Calculations on orthorhombic Tl2SrSnS4 in P21212 with r²SCAN+rVV10 yield a volume of 27.3 Å³/atom.

With r²SCAN, we obtain for tetragonal K5Se3 in I4/m a volume of 31.5 Å³/atom.

With r²SCAN, we obtain for Ba2ZnO3 in Cmcm a volume of 16.8 Å³/atom. In the lab, Ba2ZnO3 (C2/c) shows a volume of 17.36 Å³/atom (diffraction).

Calculations on cubic Th3Pd3Bi4 in I-43d with PBE yield a volume of 25.9 Å³/atom.

Calculations on trigonal CaNb2N2 in P-3m1 with r²SCAN yield a volume of 13.8 Å³/atom.

Calculations on monoclinic PdAlS2 in P21/m with r²SCAN yield a volume of 18.6 Å³/atom.

Calculations on trigonal ordered K1.5Na0.5FeO4 in P-3m1 with r²SCAN+U yield a volume of 15.4 Å³/atom.

Calculations on tetragonal Hf2IrB2 in P4/mbm with r²SCAN yield a volume of 12.8 Å³/atom.

Calculations on trigonal Co2CuBe3 in P-3m1 with r²SCAN yield a volume of 8.7 Å³/atom.

Calculations on 1H-CaAlSi with r²SCAN+rVV10 yield a volume of 22.1 Å³/atom.

With r²SCAN, we obtain for monoclinic MnReO4 in Cm a volume of 10.9 Å³/atom.

With r²SCAN, we obtain for rhombohedral Cs3(TeO3)I in R3m a volume of 34.5 Å³/atom.

Calculations on hexagonal Co2OsPd2 in P63/mmc with r²SCAN yield a volume of 13.3 Å³/atom.

Calculations on monoclinic Nb2SeI6 in C2/c with r²SCAN+rVV10 yield a volume of 36.5 Å³/atom.

Calculations on AuPH in R-3m with r²SCAN yield a volume of 24.8 Å³/atom.

With r²SCAN, we obtain for Ga4SiTe4 in I-4 a volume of 29.0 Å³/atom.